First-principles data

C26H12Br4FeO2S12 [C2/c], -2% biaxial strain in the (001) plane by DFT-r2SCAN → net magnetic moment μ 0.09 Bohr magnetons per atom
3C-BaRuO$_{3}$ by DFT-r2SCAN → net magnetic moment μ 0.45 Bohr magnetons per atom [measured: saturation moment per atom = 0.16 μB (3C cubic perovskite)]